Computed values

cubic cesium silver bismuth chloride was studied in DD-r2SCANH with spin-orbit coupling, where its calculated band gap equals 3.31 eV. In the lab, it shows an optical gap of 2.61 eV (UV-vis absorption).
Within HSE06, NaAlB2O5 (space group P1, no. 1) is found to have a calculated band gap of 6.73 eV.
Within HSE06, PbBiVO5 (space group C2/m, no. 12) is found to have a calculated band gap of 3.69 eV.
Within r2SCAN, cubic cesium lead chloride is found to have a calculated band gap of 2.49 eV.
Within r2SCAN, BaSnH (space group Cmcm, no. 63) is found to have a calculated band gap of 0.00 eV.
LiGeI3 (space group P1, no. 1) was studied in HSE06, where its calculated band gap equals 2.18 eV.
LuInGa2O6 (space group P-1, no. 2) (start: r²SCAN) was studied in GW (G0W0 from r2SCAN), where its calculated band gap equals 4.63 eV.
GaAlCl4 (space group Pnna) was studied in HSE06, where its calculated band gap equals 5.25 eV.
Within r2SCAN, LuNi2Si2 (space group I4/mmm, no. 139) is found to have a calculated band gap of 0.00 eV.
Cd2P2Se6 (space group R-3) was studied in HSE06+D3, where its calculated band gap equals 2.30 eV. In experiments on it, the band gap is 2.28 eV (rhombohedral).
Within r2SCAN, Be2TiN2 (space group P-3m1, no. 164) is found to have a calculated band gap of 0.00 eV.
CaMn2P2 (space group P-3m1, no. 164) was studied in r2SCAN, where its calculated band gap equals 0.13 eV.
Ta3Rh3ZnSb2 (space group Imm2) was studied in HSE06, where its calculated band gap equals 1.20 eV.
Ti5Te4 (space group I4/m, no. 87) was studied in r2SCAN+rVV10, where its calculated band gap equals 0.00 eV.
PtSiSb (space group P213, no. 198) was studied in r2SCAN, where its calculated band gap equals 0.00 eV.
Within HSE06, LiCoF4 (space group Cmmm, no. 65) is found to have a calculated band gap of 4.19 eV.
Within GW (G0W0 from r2SCAN), Na3Y(BO3)2 (space group P21/c, no. 14) is found to have a calculated band gap of 6.97 eV.
Within HSE06, NaCu3Te2 (space group C2/m) is found to have a calculated band gap of 0.73 eV.
SrLu2O(BO3)2 (space group Pnma, no. 62) was studied in HSE06, where its calculated band gap equals 5.35 eV.
KZn2F5 (space group Cmmm, no. 65) was studied in HSE06, where its calculated band gap equals 5.92 eV.
zinc-blende GaP (space group F-43m) was studied in HSE06, where its calculated band gap equals 2.28 eV. Experimentally, GaP (F-43m) has a band gap of 2.26 eV (zinc blende, indirect).
Within HSE06, BaMgGe (space group Pnma) is found to have a calculated band gap of 0.35 eV.
Bi2ScAlO6 (space group R3, no. 146) was studied in G0W0 with spin-orbit coupling, where its calculated band gap equals 4.01 eV.
CuGaSbI (space group R3m, no. 160) was studied in PBE, where its calculated band gap equals 0.40 eV.